- orthorhombic Cu3 Mn1 Ni1 Pd4 in Fmm2, No. 42, external pressure of 4 GPa: GGA-PBEsol a 3.742 Å, b-axis lattice constant 11.05 Å, unit cell dimension c 11.01 Å, ρ 10.65 g cm⁻³, average nearest-neighbor distance 2.528 Å, minimum distance from Pd to its nearest neighbors 2.501 Å
- hexagonal Au1 In3 La3 Pt2 in P-62m, No. 189: GGA-PBEsol a 7.668 Å, unit cell dimension c 4.169 Å, ρ 10.55 g cm⁻³, average nearest-neighbor distance 2.948 Å
- monoclinic Pb7 Si1 Sn2 in Cm, No. 8: r²SCAN a 24.75 Å, b-axis lattice constant 4.738 Å, unit cell dimension c 6.740 Å, ρ 7.491 g cm⁻³, average nearest-neighbor distance 2.852 Å, β (conventional cell) 105.7 degrees
- monoclinic C$_6$H$_4$BrNO in P2$_1$, No. 4, external pressure of 2 GPa: HSE06+D3 a 6.507 Å, b-axis lattice constant 3.843 Å, unit cell dimension c 11.63 Å, ρ 2.207 g cm⁻³, average nearest-neighbor distance 1.210 Å, minimum distance from C to its nearest neighbors 1.078 Å [measured: C6H4BrNO (P21): a = 6.436, b = 3.837, c = 12.878 Å (single crystal, 100 K, single-crystal diffraction, on the paper's own axes)]
- Si4CSn3 in Pmm2, -2% biaxial strain in the (001) plane: r²SCAN a 3.854 Å, b-axis lattice constant 7.830 Å, unit cell dimension c 5.680 Å, ρ 4.655 g cm⁻³, average nearest-neighbor distance 2.243 Å, minimum distance from Si to its nearest neighbors 1.917 Å
- tetragonal P2 Rh3 in P-4m2, No. 115: r²SCAN a 3.345 Å, unit cell dimension c 6.204 Å, ρ 8.867 g cm⁻³, average nearest-neighbor distance 2.316 Å
- C23H25NO4 in P-1, at 2 GPa: HSE06+D3 a 9.095 Å, b-axis lattice constant 9.907 Å, unit cell dimension c 10.73 Å, ρ 1.439 g cm⁻³, average nearest-neighbor distance 1.144 Å, minimum distance from N to its nearest neighbors 1.027 Å
- triclinic ordered Pb$_2$CdO$_2$Br$_{0.5}$Cl$_{1.5}$ in P1, No. 1, (010) plane strained biaxially by +1.5%: r2SCAN+rVV10 a 6.539 Å, b-axis lattice constant 6.954 Å, unit cell dimension c 7.760 Å, ρ 6.987 g cm⁻³, average nearest-neighbor distance 2.375 Å, minimum distance from O to its nearest neighbors 2.168 Å
- hexagonal boron phosphide in P6$_3$/mmc, No. 194: r2SCAN+rVV10 a 3.199 Å, ρ 1.980 g cm⁻³, average nearest-neighbor distance 1.847 Å, minimum distance from P to its nearest neighbors 1.847 Å, distance from phosphorus to the furthest atom in its first coordination sphere 1.847 Å [measured: BP (sphalerite, F-43m): density = 2.9 g/cm³ (low-temperature form)]
- tetragonal F8 K2 La1 Lu1 in P4/mmm, No. 123: GGA-PBEsol a 3.903 Å, unit cell dimension c 24.70 Å, ρ 4.802 g cm⁻³, average nearest-neighbor distance 2.395 Å
- orthorhombic Fe1 Mn1 Ni3 in Cmcm, No. 63, external pressure of 5 GPa: r²SCAN a 3.316 Å, b-axis lattice constant 18.43 Å, unit cell dimension c 3.683 Å, ρ 8.466 g cm⁻³, average nearest-neighbor distance 2.430 Å, minimum distance from Mn to its nearest neighbors 2.478 Å
- orthorhombic ordered Sn$_{0.5}$Ge$_{0.5}$Se in Pmn2$_1$, No. 31, +0.5% strain applied along the [100] axis: r2SCAN+rVV10 a 3.983 Å, b-axis lattice constant 11.23 Å, unit cell dimension c 4.555 Å, ρ 5.692 g cm⁻³, average nearest-neighbor distance 2.653 Å, minimum distance from Sn to its nearest neighbors 2.754 Å
- orthorhombic Mg1 N5 Zr4 in Immm, No. 71, (001) plane strained biaxially by +1.5%: r²SCAN a 3.276 Å, b-axis lattice constant 4.602 Å, unit cell dimension c 15.96 Å, ρ 6.339 g cm⁻³, average nearest-neighbor distance 2.282 Å, minimum distance from Mg to its nearest neighbors 2.283 Å
- orthorhombic Al4 Co2 Ta1 Ti1 in Pmm2, No. 25, (010) plane strained biaxially by +0.75%: r²SCAN a 2.909 Å, b-axis lattice constant 4.296 Å, unit cell dimension c 9.035 Å, ρ 6.686 g cm⁻³, average nearest-neighbor distance 2.512 Å, minimum distance from Al to its nearest neighbors 2.427 Å
- monoclinic ordered GeS$_{1.5}$Se$_{0.5}$ in Cm, No. 8: r2SCAN+D3(BJ) a 10.77 Å, b-axis lattice constant 5.921 Å, unit cell dimension c 6.032 Å, ρ 3.306 g cm⁻³, average nearest-neighbor distance 2.252 Å, β (conventional cell) 123.2 degrees
- cubic antiperovskite Ca$_3$GeO in Pm-3m, No. 221, external pressure of 4 GPa: HSE a 4.635 Å, ρ 3.484 g cm⁻³, average nearest-neighbor distance 2.509 Å, minimum distance from O to its nearest neighbors 2.317 Å, distance from oxygen to the furthest atom in its first coordination sphere 2.317 Å, (V − V$_0$)/V$_0$ -5.515 % [measured: Ca3GeO (Pm-3m) at ambient pressure: a = 4.728 Å (diffraction)]
- C14 TaCr$_2$: r²SCAN a 4.869 Å, unit cell dimension c 7.993 Å, ρ 11.53 g cm⁻³, average nearest-neighbor distance 2.549 Å [measured: a = 4.93, c = 8.07 Å (C14), density = 11.2 g/cm³ (C14)]
- MnPdP in Pmmn, spins up-down-up-down: GGA-PBEsol a 3.601 Å, b-axis lattice constant 3.582 Å, unit cell dimension c 5.857 Å, ρ 8.454 g cm⁻³, average nearest-neighbor distance 2.255 Å
- In5PSb4 in I-4, at 3 GPa: r²SCAN a 9.961 Å, unit cell dimension c 6.307 Å, ρ 5.795 g cm⁻³, average nearest-neighbor distance 2.656 Å, mean distance between the indium site and the 4 closest atoms 2.733 Å
- LaZnGeI in R-3m, +2.4% biaxial strain in the (0001) plane: HSE06+D3 a 4.448 Å, unit cell dimension c 42.72 Å, ρ 5.497 g cm⁻³, average nearest-neighbor distance 2.898 Å, minimum distance from Zn to its nearest neighbors 2.634 Å, distance from zinc to the furthest atom in its first coordination sphere 2.657 Å
- rhombohedral Au1 N4 Sr8 in R-3m, No. 166: r²SCAN a 7.717 Å, unit cell dimension c 21.65 Å, ρ 4.256 g cm⁻³, average nearest-neighbor distance 2.652 Å, minimum distance from Sr to its nearest neighbors 2.605 Å, distance from strontium to the furthest atom in its first coordination sphere 2.613 Å
- hexagonal C1 Sb1 V2 in P6$_3$/mmc, No. 194, (0001) plane strained biaxially by +1.5%: r²SCAN a 3.225 Å, unit cell dimension c 12.26 Å, ρ 7.088 g cm⁻³, average nearest-neighbor distance 2.269 Å, minimum distance from V to its nearest neighbors 2.082 Å, distance from vanadium to the furthest atom in its first coordination sphere 2.082 Å
- HfV2SnS8 in P2/m, spins ferromagnetic: r2SCAN+D3(BJ) a 6.119 Å, b-axis lattice constant 3.467 Å, unit cell dimension c 11.41 Å, ρ 4.497 g cm⁻³, average nearest-neighbor distance 2.427 Å, β (conventional cell) 90.14 degrees
- monoclinic strontium yttrium tantalate in P2$_1$/c, No. 14, external pressure of 8 GPa: r²SCAN a 5.726 Å, b-axis lattice constant 5.795 Å, unit cell dimension c 9.926 Å, ρ 6.666 g cm⁻³, average nearest-neighbor distance 2.100 Å, minimum distance from Sr to its nearest neighbors 2.460 Å
- rhombohedral As2 Te1 Zn1 in R3m, No. 160, (0001) plane strained biaxially by +0.5%: HSE06+D3 a 4.008 Å, unit cell dimension c 21.39 Å, ρ 5.741 g cm⁻³, average nearest-neighbor distance 2.526 Å, minimum distance from As to its nearest neighbors 2.461 Å, distance from arsenic to the furthest atom in its first coordination sphere 2.586 Å
- BaNbP2O8 in P-3m1: r²SCAN a 5.245 Å, unit cell dimension c 7.404 Å, ρ 3.956 g cm⁻³, average nearest-neighbor distance 1.682 Å, minimum distance from Ba to its nearest neighbors 2.922 Å, distance from barium to the furthest atom in its first coordination sphere 3.056 Å
- Ni3Cu5 in P4mm, +1% uniaxial strain along [110]: r²SCAN a 3.546 Å, unit cell dimension c 7.042 Å, ρ 9.263 g cm⁻³, average nearest-neighbor distance 2.476 Å, minimum distance from Ni to its nearest neighbors 2.456 Å, distance from nickel to the furthest atom in its first coordination sphere 2.519 Å
- trigonal ordered ZrSe$_{1.2}$Te$_{0.8}$ in P-3m1, No. 164, (0001) plane strained biaxially by +1%: r2SCAN+rVV10 a 3.897 Å, unit cell dimension c 32.03 Å, ρ 5.678 g cm⁻³, average nearest-neighbor distance 2.769 Å, minimum distance from Se to its nearest neighbors 2.685 Å, distance from selenium to the furthest atom in its first coordination sphere 2.717 Å
- monoclinic vanadium tetraphosphide in C2/c, No. 15, (100) plane strained biaxially by +1.5%: r²SCAN a 5.224 Å, b-axis lattice constant 11.12 Å, unit cell dimension c 5.929 Å, ρ 3.616 g cm⁻³, average nearest-neighbor distance 2.235 Å, minimum distance from V to its nearest neighbors 2.354 Å [measured: VP4 (C2/c): a = 5.259, b = 10.997, c = 5.879 Å (structure refinement, on the paper's own axes)]
- Nb5Mo3 in P4/mmm, -1.6% uniaxial strain along [001]: r²SCAN a 3.245 Å, unit cell dimension c 12.81 Å, ρ 9.261 g cm⁻³, average nearest-neighbor distance 2.771 Å, minimum distance from Nb to its nearest neighbors 2.762 Å, distance from niobium to the furthest atom in its first coordination sphere 3.269 Å
- tetragonal Ba1 Hf1 Nb1 O6 Pb1 in I-4m2, No. 119: r²SCAN a 5.811 Å, unit cell dimension c 8.226 Å, ρ 8.511 g cm⁻³, average nearest-neighbor distance 2.211 Å
- Sc6MnZnN2 in R32: r²SCAN a 6.237 Å, unit cell dimension c 15.35 Å, ρ 4.027 g cm⁻³, average nearest-neighbor distance 2.352 Å